Computed values

PET-OMat-S (machine-learned potential) gives MgMnTe₂ (space group P3̄m1, #164) (remark: not the ground state) an incompressibility of 47 GPa.
DFT (PBE) predicts that Ag₆GaBi (space group Pmm2, #25) has a maximum first-shell Ga–neighbour separation r_max of 3.164 Å.
DFT (PBE) gives CoRuSi4 (space group I41/amd) (remark: doubtful: it includes the strain energy of another functional's geometry) a formation energy per atom of -0.33 eV per atom.
DFT (PBEsol) predicts that GaScAl2O6 (space group R3) (-2.25% biaxial strain in the (0001) plane, other dimensions held) has an effective mass of electrons of 0.50 m₀.
MS2 predicts that manganese(II) chloride (MnCl₂) (space group P3̄m1, #164) (remark: not the ground state) has a highest spin moment of any atom of 4.510 μB.
PET-OMat-S (machine-learned potential) gives face-centered cubic magnesium an average volume per atom of 22.9 Å^3/atom. Experiment gives Mg (P63/mmc) a volume of 23.24 Å³/atom (diffraction).
DFT (PBE) predicts that BaSrRu₂O₆ (space group P4/mmm, #123) (+2% strain applied along the [110] axis) has a magnetic moment of 0.38 μB/atom.
DFT (r2SCAN) gives hexagonal sodium antimonide (pressure: 8 GPa) a change in cell volume of -20.61 %.
DFT (PBE) predicts that TiVO4 (space group Cmmm) has an average DOS within approximately ±0.2 eV of the Fermi level of 0.487 states/eV per atom, a degree of spin polarisation around E_F of 99.64 % and a highest spin moment of any atom of 0.953 μB.
DFT (r2SCAN) gives Mn₄C₂AsCl (space group P6̄m2, #187) an average DOS within approximately ±0.2 eV of the Fermi level of 0.346 states/eV per atom, a degree of spin polarisation around E_F of 14.88 % and a highest spin moment of any atom of 3.310 μB.
MACE-MPA-0 (machine-learned potential) predicts that WIrO₄ (space group Pmmm, #47) (remark: doubtful: it relaxed to a cell whose proportions differ from the given one's by over 8%) has an incompressibility of 211 GPa.
DFT (r2SCAN) gives RbV₂O₅ (space group Pmmn, #59) (remark: doubtful: it includes the strain energy of another functional's geometry) a formation energy per atom of -2.58 eV per atom.
DFT-LDA predicts that Cd₂Zn₃S₃Se₂ (space group R3m, #160) has an average volume per atom of 22.1 Å^3/atom.
PET-MAD-S 1.6 (machine-learned potential) gives CaZnGeSb₂ (space group P6̄m2, #187) an average volume per atom of 28.8 Å^3/atom.
DFT (r2SCAN) predicts that Ta₆Mo (space group C2/m, #12) has a computed energy band gap of 0.00 eV.
SevenNet-l3i5 (machine-learned potential) gives NiPdGe (space group P-62m) a C44 of 47.78 GPa.